Simulation summary

NbW3Mo2 [Imma], (110) surface plane; r2SCAN meta-GGA; surface formation energy: 3.52 J m⁻²
TlLa2O2 [I4/mmm]; r2SCAN meta-GGA; largest site-resolved magnetic moment: 0.62 μB; volume magnetization μ_0M: 0.00 T; E(lowest non-FM order) − E(FM): -61 meV per magnetic atom
Tl16La16RhTi14VO64 [P4mm]; r²SCAN+U+rVV10; cell volume per atom: 14.9 Å3/atom
GaPO4 [P21/c], no spin; r²SCAN+rVV10; calculated band-gap energy: 5.05 eV; vs measured: GaPO4 (P3121): band gap 7.1 eV
Zn3TeO4F4 [P2/c]; r²SCAN+rVV10; enthalpy of formation: -1.97 eV per atom
PdRuTe4 [P21/c]; r²SCAN+rVV10; bulk modulus K: 98 GPa
Ta27Re26 [Pm-3m], spin polarisation off; r2SCAN meta-GGA; mass density: 18.60 g/cm3; cohesive energy: 8.21 eV per atom; DOS at E_F: 0.248 per eV per atom
MgVO3 [Cmcm]; r²SCAN+U; mass density: 2.95 g/cm3; energy above the lowest-energy combination of other phases: -1 meV/atom
CeTh3O8 [I-43m]; HSE06 hybrid DFT; calculated band-gap energy: 3.56 eV
MnRhGe [Pnma], (201) surface; r2SCAN meta-GGA; surface formation energy: 1.50 J m⁻²
SnNb6O16 [C2/c]; r2SCAN meta-GGA; net spin moment: 0.00 μB per atom
Co3NiCu8 [P3m1]; r2SCAN meta-GGA (remark: the magnetic order is undecided); largest site-resolved magnetic moment: 2.00 μB; volume magnetization μ_0M: 0.54 T
Ti4TaN6 [C2/m], He in an interstitial position; r2SCAN meta-GGA (remark: in a cell of 22 atoms); He binding energy (one added atom): -1.07 eV; relaxation volume of one He interstitial: 2.2 Å^3
ScRhO3 [Ibca]; G0W0@r²SCAN (with r²SCAN's spin-orbit coupling added); calculated min. direct gap (G0W0, incl. SOC): 1.94 eV; calculated energy difference between the lowest direct and fundamental quasiparticle gaps (G₀W₀ including spin–orbit coupling): 0.08 eV
Mg9In2O12 [P-3m1]; r2SCAN meta-GGA; net spin moment: 0.00 μB per atom
W4(N2H)(N3)23 [P1]; HSE06+D3; cell volume per atom: 15.1 Å3/atom
tetragonal AgGaS2; r²SCAN+rVV10; bulk modulus K: 72 GPa; vs measured: bulk modulus 60 GPa (isothermal, static compression)
LiW4Si9P15 [P-3m1]; HSE06 hybrid DFT; calculated band-gap energy: 1.06 eV
okayamalite (Ca2SiB2O7); r²SCAN+U, scaled to measurement; photoluminescence (PL) emission energy of divalent manganese from r2SCAN with a Hubbard U correction: 2.07 eV
Lu2ReAl3 [P63/mmc]; r2SCAN meta-GGA; cell volume per atom: 18.6 Å3/atom
BaPd4Ge12 [Im-3]; r2SCAN meta-GGA; net spin moment: 0.00 μB per atom
Ca3Be2As2S2 [R-3m]; r²SCAN+rVV10; net spin moment: 0.00 μB per atom
Li3Ga5N6 [R3m], (0001) surface plane; r2SCAN meta-GGA (remark: may be polar); surface formation energy: 0.95 J m⁻²
BeAl4B2O10 [P21/c], compare: mixture; RPBE; volume calculated with the RPBE functional: 8.27 Å3/atom; RPBE enthalpy of formation ΔH_f at 0 K: -2.559 eV per atom